First-principles data

compound & symmetry & case & functional & remark & result & experiment \\
\hline
Sc4Se3SCl4 & Fmm2 & +2% biaxial strain in the (001) plane, other dimensions held & rVV10 & - & calculated smallest direct gap 1.609 eV & - \\
Hf2NbPt & Fm-3m & - & DFT (PBEsol) & - & lowest optical phonon at the zone centre (negative if imaginary) 132.6 cm⁻¹; electron-phonon coupling constant λ 0.461; electrons' mean free path at 300 K 4.293 nm & - \\
YLaCN$_{2}$O$_{2}$ & P3m1, no. 156 & pressurized to 5 GPa & DFT (PBEsol) & without LO-TO splitting & highest zone-center phonon 2124 cm⁻¹ & - \\
TlPF$_{6}$ & R-3m, no. 166 & biaxially strained by +1.6% in the (0001) plane & PET-OMat-S (machine-learned potential) & - & volume 16.3 Å³ per atom & unstrained TlPF6 (Pa-3): volume = 15.64 Å³/atom (diffraction) \\